DFT results

## ordered Na$_{0.5}$Li$_{0.5}$S (space group P6$_3$/mmc)
DFT (LDA) results
V/N: 18.1 Å3/atom

## SnGeO4 (space group Cmmm), -0.75% uniaxial strain along [010]
DFT-PBE results
energy relative to the unstrained structure: 0.833 meV per atom
stress along the uniaxial loading direction (positive for tension): -2.791 GPa

## SnFe3Ge2 (space group P-6m2), no spin
DFT-PBE results
remark: doubtful: it includes the strain energy of another functional's geometry
total energy with respect to the ferromagnetically initialised solution: 296.4 meV per Fe atom

## Zr2Ta5C7 (space group C2/m)
DFT-PBEsol results
shortest center-to-vertex distance in the Zr coordination polyhedron: 2.265 Å
maximum distance from Zr to its first-shell neighbors: 2.293 Å

## NaYbS2 (space group R-3m)
DFT-PBE results
remark: without LO-TO splitting
highest Γ-point phonon frequency: 278 cm^-1

## AlMn (space group Pm-3m)
DFT-r2SCAN results
density of electronic states g(E) within roughly 0.2 eV on either side of the Fermi level: 0.503 states/eV per atom
mean Fermi velocity ⟨v$_F$⟩: 5.535 10⁵ m/s
degree of spin polarisation around E$_F$: -41.81 %
max. atomic spin moment m$_s$: 3.336 μ_B
experiment: AlMn (τ, P4/mmm): ordered moment 1.94 μB (for Mn)

## InAs (space group F-43m), at 3 GPa
DFT-HSE06 results
calculated bandgap: 0.76 eV
experiment: InAs (F-43m) at ambient pressure: band gap 0.41 eV (12 K, photoluminescence)

## Fe$_4$TaHf (space group P6$_3$mc)
DFT-PBE results
V/N: 13.7 Å3/atom